Compound & Space group & System & Theory & Remark & Result & experimental value \\
\hline
rhombohedral Ca$_2$LaFeO$_6$ & R-3 & - & PBEsol+U & - & largest local spin magnetic moment μ$_{spin}$ 2.853 Bohr magnetons & - \\
BaSrMn2O6 & P-6m2 & +2.4% uniaxial strain along [1-100], other dimensions held & GGA-PBE & not the ground state & largest local spin magnetic moment μ$_{spin}$ 2.727 Bohr magnetons; energy relative to the unstrained structure 2.846 meV/atom; uniaxial normal stress (compression negative) 3.022 GPa & - \\
MnSbS3 & R-3 & -2.4% biaxial strain in the (0001) plane, other dimensions held & vdW-DF-C09 & - & largest local spin magnetic moment μ$_{spin}$ 2.476 Bohr magnetons & - \\
Ni4Pb2O9F2 & C2/m & - & r²SCAN & - & largest local spin magnetic moment μ$_{spin}$ 1.350 Bohr magnetons & - \\
Gd2SeO & R-3m & - & GGA-PBEsol & - & largest local spin magnetic moment μ$_{spin}$ 6.741 Bohr magnetons & - \\
K2CoP2O7 & P-421m & - & PBE+U & - & largest local spin magnetic moment μ$_{spin}$ 2.730 Bohr magnetons & - \\
orthorhombic Zr$_{11}$VO$_{24}$ & Pmm2 & under biaxial strain of +3% in the (001) plane, other dimensions fixed & HSEsol & - & largest local spin magnetic moment μ$_{spin}$ 0.781 Bohr magnetons & - \\
trigonal MgCdCo$_4$O$_6$ & P3m1 & under biaxial strain of +1.5% in the (0001) plane & GGA-PBE & - & largest local spin magnetic moment μ$_{spin}$ 2.553 Bohr magnetons; energy relative to the unstrained structure 3.013 meV/atom; avg. in-plane stress (+ = tension) 2.502 GPa & - \\
monoclinic Fe$_4$OF$_7$ & Pc & - & r²SCAN & - & largest local spin magnetic moment μ$_{spin}$ 3.990 Bohr magnetons & - \\
spinel MgCr$_2$S$_4$ & - & - & LAK & - & largest local spin magnetic moment μ$_{spin}$ 3.056 Bohr magnetons & - \\
orthorhombic ScFe$_2$Co$_2$Ge$_2$ & Pnnm & - & GGA-PBE & - & largest local spin magnetic moment μ$_{spin}$ 2.190 Bohr magnetons & - \\
α-CoSO$_4$ & - & at p = 3 GPa & GGA-PBE & - & largest local spin magnetic moment μ$_{spin}$ 2.487 Bohr magnetons & CoSO4 (α, Cmcm) at ambient pressure: ordered moment 3.3 μB (for Co, 4.2 K) \\
rhombohedral KCrS$_2$ & R-3m & spin-polarized, FM & LDA+U & - & largest local spin magnetic moment μ$_{spin}$ 3.024 Bohr magnetons & KCrS2 (R-3m): ordered moment 3.04 μB (for Cr, powder neutron diffraction) \\
spiroffite-type Co$_2$Te$_3$O$_8$ & - & - & GGA-PBEsol & - & largest local spin magnetic moment μ$_{spin}$ 2.546 Bohr magnetons & - \\
Ti2Fe4O9 & Cc & - & PBE+U & - & largest local spin magnetic moment μ$_{spin}$ 4.270 Bohr magnetons & - \\
orthorhombic VOCl & Pmmn & under biaxial strain of -2.4% in the (001) plane & HSE06 & - & largest local spin magnetic moment μ$_{spin}$ 1.875 Bohr magnetons & unstrained VOCl (Pmmn): ordered moment 1.3 μB (for V, 2 K, neutron powder diffraction) \\
ZrVS4 & P-6m2 & +1% biaxial strain in the (0001) plane & HSE03 & - & largest local spin magnetic moment μ$_{spin}$ 1.222 Bohr magnetons & - \\
orthorhombic CuMnSbO$_4$ & Pnma & - & PBE+U & - & largest local spin magnetic moment μ$_{spin}$ 4.630 Bohr magnetons & - \\
NiCrO4 & Cmcm & +0.5% uniaxial strain along [100] & r²SCAN & - & largest local spin magnetic moment μ$_{spin}$ 1.585 Bohr magnetons; energy relative to the unstrained structure 0.152 meV/atom; uniaxial normal stress (compression negative) 0.948 GPa & - \\
tetragonal PbVO$_3$ & - & spin-polarized, FM & LDA+U & - & largest local spin magnetic moment μ$_{spin}$ 0.995 Bohr magnetons & - \\
rhombohedral Ba$_2$NdSbO$_6$ & R-3 & ε_[0001] = -1.2%, uniaxial & r²SCAN+D3(BJ) & 4f moments left out & largest local spin magnetic moment μ$_{spin}$ 0.000 Bohr magnetons & - \\
trigonal TiVI$_6$ & P-31m & - & r²SCAN+rVV10 & - & largest local spin magnetic moment μ$_{spin}$ 2.350 Bohr magnetons & - \\
rhombohedral MnTe & R-3m & - & GGA-PBE & - & largest local spin magnetic moment μ$_{spin}$ 3.903 Bohr magnetons & MnTe (P63/mmc): ordered moment 4.35 μB (single crystal, for Mn, single-crystal neutron diffraction at 90 K) \\
tetragonal Ca$_2$Mn$_2$N & P4/mmm & under biaxial strain of +0.5% in the (001) plane & GGA-PBE & doubtful: differences from other cells or methods may come from unequal k-meshes, smearings or other settings & largest local spin magnetic moment μ$_{spin}$ 3.246 Bohr magnetons & - \\
tetragonal Ca$_2$CuNiO$_6$ & P4/mmm & - & GGA-PBE & doubtful & largest local spin magnetic moment μ$_{spin}$ 0.262 Bohr magnetons & - \\
olivine LiFeAsO$_4$ & - & - & GGA-PBEsol & - & largest local spin magnetic moment μ$_{spin}$ 3.346 Bohr magnetons & - \\
CoBr2 & - & sheet & GGA-PBE & - & largest local spin magnetic moment μ$_{spin}$ 2.393 Bohr magnetons & - \\
β-H$_2$NiO$_2$ & - & initialized in the P-3m1 phase & LDA & - & largest local spin magnetic moment μ$_{spin}$ 1.581 Bohr magnetons & ordered moment 2 μB (beta, brucite type, powder, for Ni, neutron diffraction) \\
monoclinic HfVO$_4$ & Pc & under biaxial strain of -2% in the (001) plane & r²SCAN & - & largest local spin magnetic moment μ$_{spin}$ 1.003 Bohr magnetons; energy relative to the unstrained structure 11.05 meV/atom; avg. in-plane stress (+ = tension) -8.210 GPa & - \\
orthorhombic Hf$_2$ZrMoO$_8$ & Amm2 & - & LDA & - & largest local spin magnetic moment μ$_{spin}$ 1.610 Bohr magnetons & - \\
orthorhombic Gd$_3$MoC$_7$ & Cmcm & - & PBE+U & - & largest local spin magnetic moment μ$_{spin}$ 6.990 Bohr magnetons & - \\
rhombohedral TiCrO$_3$ & R3c & - & LDA & - & largest local spin magnetic moment μ$_{spin}$ 2.105 Bohr magnetons & - \\